Computed values

Na2MnN2 (No. 164), (11-20) facet, 4.5 Å film
functional: GGA-PBEsol
mean density of states in a window of roughly ±0.2 eV centred on EF: 0.430 states/eV per atom
spin polarization near EF: -60.63 %
max. atomic spin moment ms: 2.748 Bohr magnetons

Si9C (No. 160)
functional: Tersoff (force field)
C44: 54.49 GPa

ordered Hf0.5Ti0.5W2 (No. 216), W_{Hf}^0 defect, 24-atom cell, from the pure elements
functional: r2SCAN meta-GGA
remark: doubtful: it includes the strain energy of another functional's geometry
formation energy E_f: 1.95 eV

rutile WO2 (No. 136), (100) facet, 12.5 Å film
functional: GGA-PBEsol
mean density of states in a window of roughly ±0.2 eV centred on EF: 0.286 states/eV per atom

ordered GaSe0.5S0.5 (No. 31), (100) facet, 5.6 Å film
functional: DFT-LDA
electron affinity χ: 5.24 eV

corundum-type Ga2O3, (0001) facet, 6.7 Å film
functional: HSE06@PBE
ionization energy: 8.52 eV

LiZnP (No. 216)
functional: HSE06 hybrid DFT
theoretical bandgap energy: 1.88 eV
experiment: band gap = 2.04 eV (optical measurement at room temperature)

hcp Y, (0001) facet, 11.1 Å film
functional: WC
mean density of states in a window of roughly ±0.2 eV centred on EF: 2.438 states/eV per atom

Cd2InGa3O8 (R-3m)
functional: GGA-PBE
V/N: 12.5 Å³/atom

PtNiGeSi (Pmc21), (110) surface, 9.1 Å film
functional: GGA-PBEsol
γ_surf: 1.35 J/m^2

In3GaN4 (P3m1), neutral N vacancy (site 4 of 4), 32-atom cell
functional: DFT-LDA
remark: doubtful
net magnetic moment of the simulation cell (spin only): 0.000 Bohr magnetons
max. atomic spin moment ms: 0.000 Bohr magnetons

ordered Ta0.5Nb0.5WS4 (No. 25), Bi_{W} defect (site 2 of 2), 1 in 4
functional: rev-vdW-DF2
mean density of states in a window of roughly ±0.4 eV centred on EF: 0.366 states/eV per atom

ordered Sn0.5Ge0.5BiSbTe4 (No. 8)
functional: PBE+D3(BJ)
mean interatomic distance between bismuth and its 6 nearest neighbouring atoms: 3.133 Å
mean interatomic distance between antimony and its 6 nearest neighbouring atoms: 3.103 Å

ordered In0.5Ga0.5N (No. 156), (11-20) facet, 8.4 Å film
functional: GGA-PBEsol
γ_surf: 1.39 J/m^2

FeSe (No. 129), atomically thin sheet, 1 layer
functional: DFT-LDA
remark: doubtful
workfunction: 4.58 eV
experiment: FeSe (P4/nmm): work function = 5.05 eV (on the (001) face, by laser photoemission, on a cleaved crystal)

fluorite-type CoSi2 (Fm-3m)
functional: GGA-PBE
mean density of states in a window of roughly ±0.2 eV centred on EF: 0.338 states/eV per atom
average Fermi velocity: 7.593 10⁵ m/s

MoSi (No. 198), (001) facet, 9.7 Å film
functional: GGA-PBEsol
theoretical bandgap energy: 0.00 eV

BiSbSeTe2, atomically thin sheet
functional: GGA-PBEsol
theoretical largest energy gap near the Fermi level: 0.647 eV
theoretical E_LUMO − E_HOMO: 0.647 eV

PdFe3 (No. 225), (110) facet, 8.3 Å film
functional: GGA-PBE
workfunction: 4.46 eV

ordered InP0.4Sb0.6 (No. 44), (100) facet, 6.6 Å film
functional: r2SCAN meta-GGA
electron affinity χ: 4.42 eV

CuCrS2 (No. 160), (11-20) facet, 5.3 Å film
functional: GGA-PBE
workfunction: 5.03 eV

rocksalt YBi (No. 225)
functional: MACE-MPA-0 (machine-learned potential)
K0: 52 GPa

Ge5Si (No. 156), (11-20) facet, 4.0 Å film, hydrogen-capped
functional: DFT-LDA
remark: doubtful: it includes the strain energy of another functional's geometry
γ (relative to bulk and molecular H2): 0.124 J/m^2

OsRuAl4 (No. 12)
functional: GGA-PBEsol
V/N: 13.8 Å³/atom